Crystal  Space group  System  Method  Calculated min. direct gap [eV]  expt.
Cu3In2GaO6  C2/m  constrained to the Cu3In2AlO6 lattice  PBEsol  1.117  -
CuZn2ScSe4  I-42m  ε_biax = -3% in the (001) plane  HSE06  2.676  -
Pb2AlNbO6  Pmm2  ε_biax = -0.75% in the (001) plane  LDA  1.422  -
SnMgO2  Aem2  -  rev-vdW-DF2  1.787  -
TlAg3Se2  C2/m  -0.8% biaxial strain in the (001) plane  LAK  1.002  -
α-Al2O3  R-3c  at 15 GPa  HSE06@PBE  8.704  Al2O3 (R-3c) at ambient pressure: band gap = 8.8 eV
SnSi5C6  Cm  +2.4% (001) biaxial strain, out-of-plane dimension fixed  PBE  1.281  -
CsInSe3  P21/c  on the lattice of CsInTe3  WC  1.503  -